First-principles data

[PBEsol ΔSCF, scaled to measurement] LaOBr (I4/mmm): predicted lowest Ce³⁺ 4f → 5d excitation energy = 3.41 eV
[r2SCAN+rVV10] SO₃ (R3̄c): magnetization M = 0.00 μB per atom
[r2SCAN+rVV10] PdSeS (P2₁/c): volume = 20.5 A^3/atom
[r2SCAN+U+rVV10] Mo₃W₃K₄O₂₀ (P2₁): shear elastic modulus = 29 GPa, Young's modulus (Y) = 68 GPa
[r²SCAN] Lu₄Ba₃O₉ (R32), (022̄7) slab: surface energy = 1.06 J/m^2
[a learned potential, on a structure that the potential relaxed and DFT didn't] Rb2Y2S3 (R-3m): volume after relaxation with a machine-learning interatomic potential instead of DFT = 29.52 A^3/atom, energy of formation ΔE_f from a machine-learned interatomic potential at the geometry optimized with that potential rather than DFT = -1.837 eV atom⁻¹, energy relative to competing phases from a machine-learning potential, on a geometry optimized with the potential but not with DFT = 66 meV atom⁻¹
[an estimate of Ce³⁺'s light (r2SCAN+U ΔSCF and a learned potential's force constants, scaled to measurement)] Ba₅B₃O₉Br (C222₁): estimated Ce³⁺ 5d→4f emission energy = 2.95 eV
[r²SCAN] Y₃Ge₅ (Fdd2): average vacancy-set energy = 0.89 eV
[r2SCAN+rVV10] Os₂As₃Se (C2/m): volume = 17.4 A^3/atom
[r²SCAN] Al₂MgCaLi₂N₄ (Pc): shear elastic modulus = 88 GPa, Young's modulus (Y) = 209 GPa
[r²SCAN] Be₁₀MgC₄N₂ (P4̄m2): shear elastic modulus = 179 GPa, Young's modulus (Y) = 410 GPa
[r²SCAN] GaHf₄C₂ (Cmcm): crystal density = 12.19 g/cc, formation energy with respect to competing phases = 35 meV atom⁻¹, E_coh per atom = 7.05 eV atom⁻¹, total DOS at the Fermi energy = 0.41 per eV per atom
[GGA-PBEsol] C49 TiSi2 (Cmcm), (021) surface: surface energy = 1.83 J/m^2
[r2SCAN+U] Fe5(BO3)4 (P-1): volume = 9.9 A^3/atom
[r²SCAN] Zr2IrAu3 (Amm2): enthalpy of formation = -0.71 eV atom⁻¹
[r²SCAN] Th4Mg3Si2 (Amm2), (111) surface: surface energy = 0.89 J/m^2
[r2SCAN+rVV10] NaMg8Hg22RuSe32 (Cmm2) (remark: the magnetic order is undecided): magnetization M = 0.02 μB per atom
[r²SCAN] Mg₈Si₇PoF₄₈ (P1̄): enthalpy of formation = -3.51 eV atom⁻¹
[r²SCAN] Si₂O₃Se (Ima2), (001) slab: surface energy = 0.98 J/m^2
[r2SCAN+rVV10] ZnCdRb₂H₂Te₂ (P2₁/m), V_Zn[0] defect, Zn-rich: formation energy = 0.49 eV
[r²SCAN] Ga₄Zn₃Ge₆N₁₄ (P3): shear elastic modulus = 101 GPa, Young's modulus (Y) = 252 GPa
[r2SCANh] MoZnCaO₅ (C2/m): calculated VBM–CBM gap = 3.86 eV
[r²SCAN] CaPd4Al (Cmmm): volume = 17.6 A^3/atom
[r2SCAN+U] Ca3Ti5O12 (R-3c): enthalpy of formation = -3.37 eV atom⁻¹
[r2SCAN+rVV10] W₂Nb₃Si₃C (P6₃/mcm), (112̄0) slab: E_vac − E_F = 4.56 eV
[HSE06 (on a learned potential's structures, which DFT didn't relax again where its forces were small, with any size correction from that potential's own relaxations, and in HSE06's lattice)] AcBiAl2O6 (R3), ion: Cu, by: interstitial, directions: 1 (remark: here with no correction for the supercell's size): HSE06 migration barrier of interstitial Cu along the lowest-energy path = 2.70 eV
[r2SCAN+U+rVV10] Cr₂NiO₇ (P2₁): volume = 14.4 A^3/atom
[r2SCAN+rVV10] CuAu-ordered AlCuS₂: crystal density = 3.54 g/cc, formation energy with respect to competing phases = 13 meV atom⁻¹, E_coh per atom = 4.46 eV atom⁻¹; vs observed: AlCuS2 (chalcopyrite, I-42d): density 3.47 g/cm³
[G₀W₀@r2SCAN (with r2SCAN's spin-orbit coupling added)] scheelite-type ReAgO₄: calculated smallest direct gap from G0W0 with spin-orbit coupling = 3.90 eV, calculated E_g,dir − E_g (G0W0+SOC) = 0.15 eV
[r²SCAN] Ru₈Sc₁₀Ba₃ (Cmcm): calculated VBM–CBM gap = 0.00 eV
[r²SCAN] Li₃NaRb₄O₄ (P4̄2m): volume = 16.1 A^3/atom
[r2SCAN+U] Fe₂Mg₇O₉ (C2): shear elastic modulus = 110 GPa, Young's modulus (Y) = 271 GPa